{"formula": "In3AuSb4", "sg": "I-42m", "xc": "HSE06", "cell volume per atom [A^3/atom]": 33.6}
{"formula": "monoclinic K2GeSeTe", "sg": "No. 11", "xc": "HISS", "average electron effective mass [m0]": 0.32}
{"formula": "monoclinic In2Ga2S5Se", "sg": "No. 5", "case": "-3% uniaxial strain along [100]", "xc": "SCAN0", "calculated min. direct gap [eV]": 2.126}
{"formula": "hexagonal Al2InP3", "sg": "No. 182", "case": "-3.6% biaxial strain in the (10-10) plane", "xc": "HSE06", "cell volume per atom [A^3/atom]": 17.0}
{"formula": "rhombohedral SrMgSeTe", "sg": "No. 160", "xc": "v2-sregTM", "average electron effective mass [m0]": 0.41}
{"formula": "rhombohedral BN", "case": "-1.5% biaxial strain in the (0001) plane", "xc": "rev-vdW-DF2", "elastic strain energy [meV per atom]": 14.21, "mean biaxial stress (tension positive) [GPa]": -17.47}
{"formula": "Cd2Be2S3Se", "sg": "R3m", "case": "-0.5% uniaxial strain along [1-100]", "xc": "PBEsol", "calculated min. direct gap [eV]": 1.568}
{"formula": "hexagonal FeNi5", "sg": "No. 187", "xc": "HSE06", "calculated bandgap energy [eV]": 0.00}
{"formula": "BaAu2Sn2", "sg": "I4/mmm", "experimental value": "BaAu2Sn2 (P4/nmm): volume 25.76 Å³/atom (273 K, diffraction)", "xc": "PBEsol", "cell volume per atom [A^3/atom]": 25.7}
{"formula": "trigonal BaLaCu2Zn2", "sg": "No. 164", "xc": "PET-OMAD-S (machine-learned potential)", "remark": "doubtful: it relaxed to a cell whose proportions differ from the given one's by over 8%; without LO-TO splitting", "highest optical phonon frequency at Γ [cm^-1]": 149}
{"formula": "orthorhombic CaAg2SiS4", "sg": "No. 23", "xc": "r2SCAN+D3(BJ)", "average electron effective mass [m0]": 0.30}
{"formula": "monoclinic K2CdThTe4", "sg": "No. 10", "xc": "DSH", "calculated bandgap energy [eV]": 1.89}
{"formula": "CaGa2Se4", "sg": "I422", "xc": "PBEsol", "elastic tensor component C13 [GPa]": 19.06, "elastic tensor component C33 [GPa]": 107.5, "elastic tensor component C44 [GPa]": 23.57, "ν_VRH": 0.259, "vL (polycrystal) [km s⁻¹]": 3.694, "transverse elastic wave velocity in the polycrystal [km s⁻¹]": 2.106}
{"formula": "monoclinic MgZn2Cd3Se3Te3", "sg": "No. 8", "xc": "PBEsol", "ΔHf [eV/atom]": -0.54}
{"formula": "A-type Y2O3", "sg": "No. 164", "case": "+0.8% biaxial strain in the (0001) plane", "xc": "mBEEF", "elastic strain energy [meV per atom]": 1.655, "mean biaxial stress (tension positive) [GPa]": 2.382}
{"formula": "InGaS2", "sg": "Pmn21", "case": "-0.8% uniaxial strain along [010]", "xc": "PBEsol", "remark": "doubtful: it relaxed to a cell whose proportions differ from the given one's by over 8%", "lowest q = 0 optical phonon frequency ν_opt (minus sign if imaginary) [cm^-1]": 50.60, "mean phonon thermal conductivity κph at a temperature of 300 K [W m⁻¹ K⁻¹]": 4.955, "average lattice thermal conductivity of the isotopically pure crystal at room temperature [W m⁻¹ K⁻¹]": 4.987}